With DFT-LDA, we obtain for CdS2TeZn2 (P3m1, No. 156) an elastic constant C33 of 117.0 GPa, an elastic constant C44 of 21.76 GPa, a Poisson's ratio (Hill average) of 0.328, a longitudinal speed of sound in a polycrystal of 4.388 km/s, a transverse speed of sound in a polycrystal of 2.220 km/s and an elastic Debye temperature of 258.9 K.
With HSE06 hybrid DFT, we obtain for CdGa4SSb4 (R3m, No. 160) a calculated smallest direct gap of 0.732 eV.
With DFT-LDA, we obtain for AuSbSn2 (R-3m, No. 166) a density of states within about 0.2 eV of the Fermi level of 0.436 states/eV per atom and a mean Fermi velocity of 9.735 10⁵ m/s.
Calculations on Sc4Zn3CdSn4 (Imm2) with GGA-PBEsol yield a lowest optical phonon at the zone centre (negative if imaginary) of -33.46 cm⁻¹.
Calculations on CsHS (P2_1/m, No. 11) with r2SCAN meta-GGA yield a density of 2.950 g/cm³, a mean distance to the nearest neighbour of 1.973 Å, a lattice constant a of 4.875 Å, a lattice constant b of 5.397 Å, a lattice constant c of 7.267 Å and a β of the conventional cell of 102.2 °.
With GGA-PBEsol, we obtain for Mo3NbRu2 (Amm2, No. 38) (remark: without LO-TO splitting) a highest zone-center phonon of 252 cm⁻¹.
Calculations on AlBaFGe (P4/nmm, No. 129) with HSE03 yield a calculated band gap of 0.00 eV.
With HSE06 hybrid DFT, we obtain for As2CsTa (I-42d, No. 122) a volume of 38.6 Å³ per atom.
Calculations on Ag2Al3La (P6/mmm, No. 191) (constrained to the LaPd2Al3 lattice) with HSE12s yield a density of states within about 0.2 eV of the Fermi level of 0.247 states/eV per atom.
Calculations on GaInSb6Y4 (Cm, No. 8) with r2SCAN meta-GGA (remark: without LO-TO splitting) yield a highest zone-center phonon of 191 cm⁻¹.
With HSE06 hybrid DFT, we obtain for Br2Cs2HfI4 (C2/m, No. 12) a calculated smallest direct gap of 3.254 eV.
Calculations on VIr2Rh (P4/mmm) with r2SCAN+SOC yield a volume of 13.7 Å³ per atom.
Calculations on F5PdRb2 (P4/mmm, No. 123) (under biaxial strain of -1.2% in the (100) plane) with rev-vdW-DF2 yield a volume of 19.3 Å³ per atom.
With r2SCAN meta-GGA, we obtain for CaF6Sn (Fm-3m, No. 225) a mean electronic relative permittivity of 1.837, a long-wavelength refractive index (mean over directions) of 1.355 and a birefringence (extraordinary less ordinary index) of 0.000.
With GGA-PBEsol, we obtain for AlInMn2 (P4/mmm, No. 123) (constrained to the Mn2InGa lattice) a magnetic moment of 1.21 μB per atom.
With r2SCAN meta-GGA, we obtain for HgCd3STe3 (R3m) (remark: doubtful: the gap is so narrow that the bands may be inverted) an electron effective mass of 0.04 electron masses.
With LAK, we obtain for CdPbS2 (P4/mmm, No. 123) a volume of 25.0 Å³ per atom.
Measurements on GaSe (P63/mmc) find a smallest direct gap of 1.97 eV (powder, diffuse reflectance). With evGW@r2SCAN, we obtain for beta-GaSe (P6_3/mmc, No. 194) a calculated smallest direct gap of 2.455 eV.
Calculations on AcAsN3PZn2 (Cm, No. 8) with PET-OMat-S (machine-learned potential) yield an elastic Debye temperature of 260.2 K.
With RPA@r2SCAN, we obtain for HfPt2Sr (P4/mmm, No. 123) a formation energy of -0.93 eV per atom.
With LAK, we obtain for AlGe2Sb (I-42d) (+1.6% biaxial strain in the (001) plane) a volume of 28.4 Å³ per atom.
Calculations on LiAg2SbS4 (I-4) (+0.5% uniaxial strain along [110]) with HSE06 hybrid DFT yield a lowest optical phonon at the zone centre (negative if imaginary) of 34.73 cm⁻¹.
With DFT-LDA, we obtain for As2PbSn (I-42d, No. 122) (remark: without LO-TO splitting) a highest zone-center phonon of 220 cm⁻¹.
Calculations on Ir2Ni (P-3m1, No. 164) (+2% strain applied along the [11-20] axis) with GGA-PBEsol (remark: without LO-TO splitting) yield a highest zone-center phonon of 267 cm⁻¹.